DFT results

At the PBEsol level, Al2AsSb (space group P3m1) shows an a-axis lattice constant of 4.176 angstrom and a c lattice constant of 6.890 angstrom.
At the r2SCAN level, the (0001) surface of SnO2 (space group P3221) (10.4 Å film) shows a CBM depth below vacuum of 5.33 eV. As measured, SnO2 (P42/mnm) has an electron affinity of 4.8 eV.
According to PBE, the (11-20) surface of IrCu (space group P-6m2) (6.6 Å film) has an electronic density of states near the Fermi level (within about 0.2 eV) of 1.236 states/eV per atom.
At the LDA level, the Cd₂Se₂SnTe (112̄0) surface (space group P3̄m1) (slab thickness = 8.3 Å) (remark: doubtful) shows a work function Φ of 4.72 eV.
According to HSE06, AlGaIn₂O₆ (space group R3) has a calculated bandgap energy of 3.58 eV.
According to MACE-MPA-0 (machine-learned potential), IrO₄Rh (space group Cmmm) has a ΔEf of -0.95 eV atom⁻¹.
At the r2SCAN+rVV10 level, a two-dimensional (2D) nanosheet of carbon (space group Fmmm) (1-layer slab) shows a mean nearest-neighbour distance of 1.419 angstrom, a geometric thickness (center to center of the outermost atoms) of 0.000 angstrom and an a-axis lattice constant of 2.458 angstrom.
According to MACE-MPA-0 (machine-learned potential), GeO₈SiSn₂ (space group C2) has a VRH shear modulus G of 18.40 GPa, an isotropic Young's modulus in the Voigt–Reuss–Hill (VRH) scheme of 40.69 GPa, a highest Γ-point phonon frequency of the simulation cell of 943.1 cm⁻¹, a ν_VRH of 0.105, a vL (polycrystal) of 3.430 km s⁻¹ and a transverse elastic wave velocity in the polycrystal of 2.278 km s⁻¹.
At the PBEsol level, a neutral nitrogen monovacancy (V(N)) (2-fold site) in LiN₃Na₂O₆ (space group Cm) (24-site supercell) shows a mean outward displacement of first-shell atoms from the defect site of -0.458 angstrom and a maximum displacement of a host atom from its unrelaxed position of 0.768 angstrom.
According to PBEsol, AlGaInN₃ (space group P3m1) has a calculated largest spacing between adjacent energy levels near the Fermi level of 1.383 eV and a calculated E_LUMO − E_HOMO of 1.383 eV.
According to PBE, the (001) surface of Na (space group Pm-3n) (10.8 Å film) (remark: doubtful) has a mean nearest-neighbour distance of 3.416 angstrom and a minimum atomic pair distance r_min of 3.317 angstrom.
According to LDA, the CoFe (010) surface (space group Cmmm) (slab thickness = 8.0 Å) (remark: doubtful: it includes the strain energy of another functional's geometry) has a surface formation energy of 2.84 J/m^2.
At the PBEsol level, a boron dopant on a carbon site (B(C)) in C₂N₃Nb₅ (space group P6̄m2) (site fraction 1/8) shows an electronic density of states near the Fermi level (within about 0.4 eV) of 0.462 states/eV per atom.
At the PBE level, the Pb₂S₃Sn (110) surface (space group I4/mmm) (slab thickness = 6.0 Å) shows a surface formation energy of 0.08 J/m^2.
At the PBE level, a zirconium dopant on an yttrium site (Zr(Y)) in LuO₃Y (space group P3m1) (site fraction 1/6) shows a substitution energy E_sub of 2.35 eV.
According to HSE06@PBE, a two-dimensional (2D) nanosheet of gallium(II) telluride (space group R3m) (2L) has a calculated bandgap energy of 1.36 eV. In experiments on GaTe (C2/m), the band gap is 1.67 eV (nanostructure, 4 layers, room-temperature photoluminescence peak).
According to BLYP, MoSi₆W₂ (space group Fmmm) has a calculated bandgap energy of 0.00 eV.
At the SevenNet-l3i5 (machine-learned potential) level, GdLuO3 (space group Pnma) shows a ΔEf of -3.54 eV atom⁻¹.
At the PBE+D3(BJ) level, the (10-10) surface of wurtzite GaP (space group P63mc) (16.8 Å film) shows a calculated bandgap energy of 1.40 eV. Measurements on GaP (wurtzite, P63mc) find a band gap of 2.13 eV (nanostructure, 4 K).
According to PET-OMAD-S (machine-learned potential), the zinc-blende ZnTe (110) surface (slab thickness = 15.0 Å) has a surface formation energy of 0.32 J/m^2. As measured, it has a surface energy of 0.56 J/m² ((110) face, fracture energy, fracture experiments).
At the PBE+D3(BJ) level, a sheet of BiSbSe2Te (space group R3m) (3 layers) shows an ionisation energy of 5.24 eV.
At the PBEsol level, the L21 Co₂MnSi (110) surface (slab thickness = 5.9 Å) shows a work function Φ of 4.83 eV.
According to BLYP, the GeSiTi₂ (110) surface (space group P2/m) (slab thickness = 9.1 Å) has a work function Φ of 4.16 eV.
At the PBEsol level, hcp zinc metal shows an a-axis lattice constant of 2.612 angstrom, a c lattice constant of 4.797 angstrom, a ρ_calc of 7.661 g cm⁻³, a mean nearest-neighbour distance of 2.612 angstrom and a minimum atomic pair distance r_min of 2.612 angstrom. Experimentally, it has a = 2.665, c = 4.947 Å (293 K) and a density of 7133 kg/m³ (hcp, 298 K).
According to r2SCAN, a lead dopant on an indium site (Pb(In)) (site 1 of 2) in In₃N₇Sc₄ (space group C2/m) (8.33% Pb substitution) has an a-axis lattice constant of 10.27 angstrom, a length of lattice vector b of 4.581 angstrom, a c lattice constant of 7.252 angstrom, a mean dopant–neighbour distance over the 6 closest atoms of 2.409 angstrom and a ΔV_atom/V_atom of 1.075 %.
At the HSE06@PBE level, the MgSe₂Zn (112̄0) surface (space group R3m) (slab thickness = 4.1 Å) shows an ionisation energy of 6.81 eV.
According to PET-OMat-S (machine-learned potential), the chalcopyrite-type zinc tin antimonide (110) surface (slab thickness = 6.7 Å) has a surface formation energy of 0.43 J/m^2.
According to PBE, a (111)-cut slab of niobium metal (approximately 8 Å thick) has an electronic density of states near the Fermi level (within about 0.2 eV) of 1.296 states/eV per atom.
At the AM05 level, Ag substituting for Co in fluorite-type CoSi2 (space group Fm-3m) (1 in 8) (remark: doubtful: it includes the strain energy of another functional's geometry) shows a substitution energy E_sub of 2.99 eV.
According to r2SCAN+D3(BJ), the antifluorite diberyllium boride (111) surface (slab thickness = 15.8 Å) has a work function Φ of 4.12 eV.
According to RPBE, the Co₂HgTi (110) surface (space group Fm3̄m) (slab thickness = 8.6 Å) has an electronic density of states near the Fermi level (within about 0.2 eV) of 0.988 states/eV per atom.
According to PBEsol, NbO₈TaY₂ (space group P2) has an avg. distance from Ta to its 6 NNs of 2.019 angstrom and an avg. distance from Nb to its 6 NNs of 2.022 angstrom.